Calculated properties

According to vdW-DF-cx, MnSe2 (Pa-3) has a magnetization M of 0.34 μ_B/atom. As measured, MnSe2 (P-3m1) has a saturation moment per atom of 1.3 μB (monolayer, film, approximate, MBE-grown on GaSe-seeded GaAs).

According to PBE, Co9 In13 Sr4 (P-6m2) has a magnetization M of 0.08 μ_B/atom.

According to r²SCAN, La1 O6 Ru1 Sc2 (R3) ([0001], [1-100] shear strain component = +2.25%) has a magnetization M of 0.10 μ_B/atom.

At the r²SCAN level, Co1 Fe3 Ni2 (C2/m) shows a magnetization M of 1.92 μ_B/atom.

At the LDA level, stannite-type CFTSe (biaxially strained by +1.5% in the (001) plane, cell otherwise fixed) shows a magnetization M of 0.00 μ_B/atom.

According to PBEsol, Co8 Ta3 Ti1 (P-4m2) (-1% (001) biaxial strain) has a magnetization M of 0.18 μ_B/atom.

At the HSE06 level, Rb4 S4 V1 (P-43m) shows a magnetization M of 0.11 μ_B/atom.

At the AM05 level, Fe1 La2 O6 Ti1 (P4/mmm) shows a magnetization M of 0.33 μ_B/atom.

At the WC level, Ba1 Fe1 O3 (Pm-3m) (ferromagnetic) shows a magnetization M of 0.71 μ_B/atom. Experimentally, Ba1 Fe1 O3 (cubic perovskite, Pm-3m) has a saturation moment per atom of 0.7 μB (powder, in a saturating field, magnetisation).

At the HSE06 level, antiperovskite Mn3PdN (Pm-3m) (spins ferromagnetic) shows a magnetization M of 2.40 μ_B/atom.

At the r²SCAN level, Cu1 Mg1 O4 V1 (Cmcm) shows a magnetization M of 0.00 μ_B/atom.

At the PW91 level, Fe1 Ni3 (Pmmn) ([100], [001] shear strain component = +4.5%) shows a magnetization M of 1.13 μ_B/atom. As measured, unstrained Fe1 Ni3 (Cu3Au type, Pm-3m) has a saturation moment per atom of 1.2 μB (0 K, ordered state).